Simulation summary

Compound; Space group; Functional; Polycrystalline P-wave velocity VP [km s⁻¹]; Polycrystalline transverse sound velocity [km s⁻¹]; Elastic Debye temperature [K]; experiment
diopside (CaMgO6Si2); -; r2SCAN, from the elastic constants; 8.08; 4.74; 699; longitudinal speed of sound 7.859 km/s (diopside, single crystal, 298 K, Hill average from single-crystal elastic constants, Brillouin scattering), transverse speed of sound 4.39 km/s (diopside), Debye temperature 662 K (298 K, from elastic constants)
pyrite-type Se2Zn; #205; r2SCAN+rVV10, from the elastic constants; 4.37; 2.35; 282; -
Cs2CdSnTe4; I-42m; r2SCAN, from the elastic constants; 2.33; 1.32; 125; -
Ni4TiGeO8; F-43m; r2SCAN+U, from the elastic constants; 7.41; 3.79; 582; -
AuKSe2; #127; r2SCAN, from the elastic constants; 2.64; 1.43; 150; -
Mg2SSe; #115; r2SCAN+rVV10, from the elastic constants; 5.43; 2.62; 298; -
CuGaMg2Se4; #121; r2SCAN, from the elastic constants; 4.50; 2.27; 260; -
LiNiO4V; #95; r2SCAN+U, from the elastic constants; 7.29; 4.08; 631; -
K2N2Si; #72; r2SCAN, from the elastic constants; 5.26; 2.80; 316; -
Rb2CuTaTe4; Fddd; r2SCAN, from the elastic constants; 2.13; 1.09; 101; -
AsGaMg2N4; #31; r2SCAN, from the elastic constants; 7.79; 4.35; 631; -
double perovskite Ca2InO6Ta; -; r2SCAN, from the elastic constants; 6.65; 3.67; 525; -
chalcopyrite AlCuS2; -; r2SCAN+D3, from the elastic constants; 6.34; 3.28; 412; -
ceria (CeO2); #225; r2SCAN, from the elastic constants; 6.45; 3.32; 458; longitudinal speed of sound 6.357 km/s (cubic fluorite, ceramic, ultrasonic time of flight in Paris-Edinburgh press), transverse speed of sound 3.39 km/s (cubic fluorite, ceramic, ultrasonic time of flight in Paris-Edinburgh press), Debye temperature 455 K (polycrystal, calorimetric, T^3 term of the heat capacity below 10 K)
MgMn3Cr8O16; P-4m2; r2SCAN+U, from the elastic constants; 7.65; 3.82; 576; -
CrO6Sc3; #148; r2SCAN, from the elastic constants; 8.61; 4.58; 675; -